AlIn2B2As5 (space group Cm) was studied in r²SCAN, where its volume equals 20.6 Å³ per atom.
Within PBEsol, CdIn2SiAs4 (space group I-42m) is found to have a formation energy of -0.14 eV per atom.
Cd2Zn2SeTe3 (space group R3m) was studied in LDA, where its formation energy equals -0.31 eV per atom.
Within SOGGA11, Pd2GeSb (space group Pmc2_1) is found to have a volume of 18.8 Å³ per atom.
Within r2SCAN+SOC, Hf2CSn MAX phase (strained +2.25% in shear between [1-100] and [0001]) is found to have a density of states within about 0.2 eV of the Fermi level of 0.358 states/eV per atom.
Zn2OS (space group I-42d) was studied in r²SCAN, where its volume equals 15.2 Å³ per atom.
half-Heusler TiIrAs (space group F-43m) (P = 8 GPa) was studied in PBEsol, where its volume equals 16.2 Å³ per atom.
Within LDA, NbV2C (space group Cmcm) is found to have a density of states within about 0.2 eV of the Fermi level of 0.526 states/eV per atom.
Within r²SCAN, SrHg3Ga (space group I4mm) (uniaxial [100] strain of +1.5%) is found to have a lowest optical phonon at the zone centre (negative if imaginary) of 19.52 cm⁻¹.
Cu4Al3 (space group Immm) was studied in r²SCAN, where its calculated band gap equals 0.00 eV. In experiments on Cu4Al3 (monoclinic), the band gap is 0 eV (metallic, no gap).
Within r2SCANh, YAsO4 (space group I41/a) (on the lattice of ScAsO4) is found to have a calculated smallest direct gap of 6.857 eV.
cadmium nitride (space group C2/m) (constrained to the Ca3N2 lattice) was studied in PBEsol, where its calculated band gap equals 0.00 eV.
Within PBEsol, CaAuAs (space group P-6m2) is found to have a density of 7.770 g/cm³, a mean distance to the nearest neighbour of 2.746 Å, a lattice constant a of 4.333 Å, a lattice constant c of 4.100 Å and a shortest distance from Au to another atom of 2.502 Å.
Within PET-MAD-S 1.6 (machine-learned potential), Ta2HfAsP2 (space group Amm2) is found to have a shear modulus (Hill average) of 106.2 GPa, a Young's modulus (Hill average) of 259.7 GPa, a Poisson's ratio (Hill average) of 0.223, a longitudinal speed of sound in a polycrystal of 5.183 km/s, a transverse speed of sound in a polycrystal of 3.096 km/s and an elastic Debye temperature of 397.4 K.
Within HSE06, Mg2AgAl (space group P6_3/mmc) is found to have a density of states within about 0.2 eV of the Fermi level of 0.236 states/eV per atom.
Li2TlAsBr6 (space group R-3) was studied in GAM (remark: without LO-TO splitting), where its highest zone-center phonon frequency equals 244 cm⁻¹.
Al4AsSe3 (space group I4/mmm) was studied in r²SCAN, where its density of states within about 0.2 eV of the Fermi level equals 0.303 states/eV per atom.
Zr4RhCu (space group Cmmm) was studied in r2SCAN+SOC, where its volume equals 19.3 Å³ per atom.
Within HSEsol, ordered BaMg1.5Zn0.5 (space group R-3m) is found to have a density of states within about 0.2 eV of the Fermi level of 0.938 states/eV per atom.
Within HSE06, Ti2GaB6 (space group R-3m) is found to have a bulk modulus of 236 GPa.
Ti6InBi (space group P-6m2) was studied in r2SCAN+SOC, where its density of states within about 0.2 eV of the Fermi level equals 1.120 states/eV per atom.
Nb3Mo3Al2 (space group Pmm2) was studied in PBEsol, where its density of states within about 0.2 eV of the Fermi level equals 0.924 states/eV per atom, its shear modulus (Hill average) equals 94.17 GPa, its Young's modulus (Hill average) equals 244.8 GPa, its Poisson's ratio (Hill average) equals 0.300, its longitudinal speed of sound in a polycrystal equals 6.377 km/s and its transverse speed of sound in a polycrystal equals 3.409 km/s.
Within r²SCAN, LuAgSeTe (space group R-3m) is found to have a volume of 26.4 Å³ per atom.
Within PBEsol, La4Se3SF4 (space group Fmm2) is found to have a calculated band gap of 1.24 eV. In the lab, LaFS0.25Se0.75 (alloy, P4/nmm) shows a band gap of 2.28 eV (diffuse reflectance).